First-principles data

diopside (calcium magnesium disilicate) / vdW-DF-cx / polycrystalline shear modulus G: 69.4 GPa / E (polycrystalline average): 172 GPa / aggregate Poisson's ratio: 0.240 / elastic tensor component C11: 207 GPa / elastic tensor component C12: 73.5 GPa / elastic tensor component C13: 58.2 GPa [measured: shear modulus 67 GPa (Ca-pyroxene), Young's modulus 170 GPa (diopside, sintered bioceramic), Poisson's ratio 0.26 (diopside, polycrystal, quasi-isotropic average)]
C54 titanium disilicide [Fddd] / AM05 / polycrystalline shear modulus G: 123 GPa / E (polycrystalline average): 293 GPa / aggregate Poisson's ratio: 0.191 / elastic tensor component C11: 350 GPa / elastic tensor component C12: 32.8 GPa / elastic tensor component C13: 87.9 GPa [measured: shear modulus 115 GPa, Young's modulus 258.9 GPa (293 K), Poisson's ratio 0.24]
chalcopyrite AgGaS2 [I-42d] / vdW-DF-cx / polycrystalline shear modulus G: 16.7 GPa / E (polycrystalline average): 46.4 GPa / aggregate Poisson's ratio: 0.387 / elastic tensor component C11: 88.6 GPa / elastic tensor component C12: 61.9 GPa / elastic tensor component C13: 60.3 GPa [measured: shear modulus 19 GPa, Young's modulus 52 GPa, Poisson's ratio 0.37, C11 87.9 GPa (chalcopyrite, Brillouin scattering), C12 56 GPa (average of published measurements), C13 59.2 GPa (tetragonal, single crystal, 298 K)]
α-nickel monosulfide / DFT (LDA) / polycrystalline shear modulus G: 25.2 GPa / E (polycrystalline average): 72.1 GPa / aggregate Poisson's ratio: 0.431 / elastic tensor component C11: 226 GPa / elastic tensor component C12: 170 GPa / elastic tensor component C13: 128 GPa
Mn7SiO12 [I41/acd] / revPBE / polycrystalline shear modulus G: 64.2 GPa / E (polycrystalline average): 169 GPa / aggregate Poisson's ratio: 0.318 / elastic tensor component C11: 227 GPa / elastic tensor component C12: 110 GPa / elastic tensor component C13: 114 GPa
Bi2Ge3O9 [P63/m] / optB88-vdW / polycrystalline shear modulus G: 32.0 GPa / E (polycrystalline average): 79.9 GPa / aggregate Poisson's ratio: 0.247 / elastic tensor component C11: 106 GPa / elastic tensor component C12: 22.8 GPa / elastic tensor component C13: 34.1 GPa
chalcopyrite zinc tin diarsenide / DFT-PBE / polycrystalline shear modulus G: 30.5 GPa / E (polycrystalline average): 76.9 GPa / aggregate Poisson's ratio: 0.259 / elastic tensor component C11: 79.7 GPa / elastic tensor component C12: 39.7 GPa / elastic tensor component C13: 39.4 GPa [measured: Young's modulus 97.7 GPa]
cubic strontium titanium oxide [Pm-3m] / LAK / polycrystalline shear modulus G: 120 GPa / E (polycrystalline average): 297 GPa / aggregate Poisson's ratio: 0.235 / elastic tensor component C11: 341 GPa / elastic tensor component C12: 110 GPa / elastic tensor component C13: 110 GPa [measured: shear modulus 116.78 GPa (perovskite, 298 K, Hill average of single-crystal elastic constants, ultrasonic pulse), Young's modulus 285 GPa, Poisson's ratio 0.23, C11 318.1 GPa (single crystal, 293 K, ultrasonic), C12 102.5 GPa (cubic perovskite, single crystal, 295 K)]
cubic thorium oxide / vdW-DF2 / polycrystalline shear modulus G: 80.3 GPa / E (polycrystalline average): 208 GPa / aggregate Poisson's ratio: 0.297 / elastic tensor component C11: 324 GPa / elastic tensor component C12: 94.3 GPa / elastic tensor component C13: 94.3 GPa [measured: shear modulus 97.2 GPa (single crystal, 298 K), Young's modulus 240.27 GPa (ceramic, 293 K, 0.5% CaO added, density 9630 kg/m3), Poisson's ratio 0.275 (ceramic, density 9.722 g/cm3), C11 367 GPa (fluorite, single crystal, 300 K, ultrasonic pulse-echo), C12 106 GPa (fluorite, single crystal)]
Na3Li(SO4)2·6H2O [R3c] / DFT-PBE / polycrystalline shear modulus G: 14.5 GPa / E (polycrystalline average): 37.2 GPa / aggregate Poisson's ratio: 0.284 / elastic tensor component C11: 50.1 GPa / elastic tensor component C12: 20.2 GPa / elastic tensor component C13: 16.8 GPa
normal spinel magnesium aluminum oxide / DFT-r2SCAN / polycrystalline shear modulus G: 108 GPa / E (polycrystalline average): 275 GPa / aggregate Poisson's ratio: 0.275 / elastic tensor component C11: 287 GPa / elastic tensor component C12: 162 GPa / elastic tensor component C13: 162 GPa [measured: shear modulus 110 GPa (spinel, 298 K), Young's modulus 275 GPa (spinel, ceramic, 298 K, grain size 50-200 um), Poisson's ratio 0.26 (spinel, ceramic, Raytran spinel), C11 282.9 GPa (cubic, single crystal, 298 K), C12 155.4 GPa (spinel, 293 K)]
diberyllium carbide [Fm-3m] / DFT-HSE06 / polycrystalline shear modulus G: 248 GPa / E (polycrystalline average): 537 GPa / aggregate Poisson's ratio: 0.0806 / elastic tensor component C11: 613 GPa / elastic tensor component C12: 13.6 GPa / elastic tensor component C13: 13.6 GPa [measured: Young's modulus 350 GPa (cubic, 293 K), Poisson's ratio 0.1]
MnP-type cobalt monophosphide / BLYP / polycrystalline shear modulus G: 87.9 GPa / E (polycrystalline average): 221 GPa / aggregate Poisson's ratio: 0.258 / elastic tensor component C11: 277 GPa / elastic tensor component C12: 102 GPa / elastic tensor component C13: 95.4 GPa
α-tungsten monoboride / LAK / polycrystalline shear modulus G: 208 GPa / E (polycrystalline average): 522 GPa / aggregate Poisson's ratio: 0.252 / elastic tensor component C11: 578 GPa / elastic tensor component C12: 230 GPa / elastic tensor component C13: 236 GPa [measured: WB (β, orthorhombic Bf CrB-type, Cmcm): Young's modulus 608 GPa]
CeCu2Si2 (cerium copper silicide) [I4/mmm] / DFT-HSE06 / polycrystalline shear modulus G: 79.1 GPa / E (polycrystalline average): 191 GPa / aggregate Poisson's ratio: 0.208 / elastic tensor component C11: 205 GPa / elastic tensor component C12: 40.5 GPa / elastic tensor component C13: 74.1 GPa
karrooite (magnesium dititanate) [Cmcm] / revTPSS / polycrystalline shear modulus G: 74.1 GPa / E (polycrystalline average): 194 GPa / aggregate Poisson's ratio: 0.308 / elastic tensor component C11: 313 GPa / elastic tensor component C12: 149 GPa / elastic tensor component C13: 106 GPa [measured: Young's modulus 250 GPa (298 K)]
K [Im-3m] / revPBE+D3 / polycrystalline shear modulus G: 1.57 GPa / E (polycrystalline average): 4.16 GPa / aggregate Poisson's ratio: 0.326 / elastic tensor component C11: 4.7 GPa / elastic tensor component C12: 3.6 GPa / elastic tensor component C13: 3.6 GPa [measured: shear modulus 1.3 GPa (bcc), Young's modulus 3.5 GPa (bcc, 83 K), Poisson's ratio 0.35 (bcc, 298 K, annealed), C11 3.7 GPa (cubic, single crystal, 295 K), C12 3.1 GPa (cubic, single crystal, 298 K, adiabatic)]
RuB2-type osmium diboride / vdW-DF2 / polycrystalline shear modulus G: 156 GPa / E (polycrystalline average): 392 GPa / aggregate Poisson's ratio: 0.256 / elastic tensor component C11: 478 GPa / elastic tensor component C12: 139 GPa / elastic tensor component C13: 103 GPa [measured: Young's modulus 410 GPa]
wurtzite-derived beryllium silicon nitride / B3LYP / polycrystalline shear modulus G: 189 GPa / E (polycrystalline average): 446 GPa / aggregate Poisson's ratio: 0.177 / elastic tensor component C11: 522 GPa / elastic tensor component C12: 116 GPa / elastic tensor component C13: 74.6 GPa
HoMnO3 [P63cm] / DFT-r2SCAN / polycrystalline shear modulus G: 79.2 GPa / E (polycrystalline average): 206 GPa / elastic tensor component C11: 238 GPa / elastic tensor component C12: 119 GPa / elastic tensor component C13: 134 GPa / elastic tensor component C33: 341 GPa
HgIn2Te4 [I-42m] / SCAN / polycrystalline shear modulus G: 14.7 GPa / E (polycrystalline average): 37.5 GPa / aggregate Poisson's ratio: 0.274 / elastic tensor component C11: 40.4 GPa / elastic tensor component C12: 25.3 GPa / elastic tensor component C13: 20.0 GPa [measured: C11 43.1 GPa (defect stannite, single crystal, 77 K, ultrasonic), C12 25.4 GPa (defect stannite, single crystal, ultrasonic pulse superposition), C13 21.8 GPa (defect stannite, single crystal, 77 K, ultrasonic)]
Ba [Im-3m] / DFT-PBE / polycrystalline shear modulus G: 5.63 GPa / E (polycrystalline average): 13.9 GPa / aggregate Poisson's ratio: 0.236 / elastic tensor component C11: 11.8 GPa / elastic tensor component C12: 7.3 GPa / elastic tensor component C13: 7.3 GPa [measured: shear modulus 4.86 GPa (A2, 298 K), Young's modulus 12.7 GPa (bcc), Poisson's ratio 0.276 (bcc (A2)), C11 12.6 GPa (single crystal), C12 8 GPa (single crystal)]
chalcopyrite CdSnAs2 [I-42d] / vdW-DF-cx / polycrystalline shear modulus G: 22.9 GPa / E (polycrystalline average): 60.2 GPa / aggregate Poisson's ratio: 0.312 / elastic tensor component C11: 73.0 GPa / elastic tensor component C12: 43.7 GPa / elastic tensor component C13: 43.9 GPa [measured: Young's modulus 75 GPa]
chromium aluminium carbide MAX phase / revPBE+D3 / polycrystalline shear modulus G: 150 GPa / E (polycrystalline average): 357 GPa / aggregate Poisson's ratio: 0.195 / elastic tensor component C11: 384 GPa / elastic tensor component C12: 75.8 GPa / elastic tensor component C13: 112 GPa [measured: shear modulus 121 GPa (ceramic), Young's modulus 282 GPa (polycrystal, 298 K, dense hot-pressed sample), Poisson's ratio 0.2]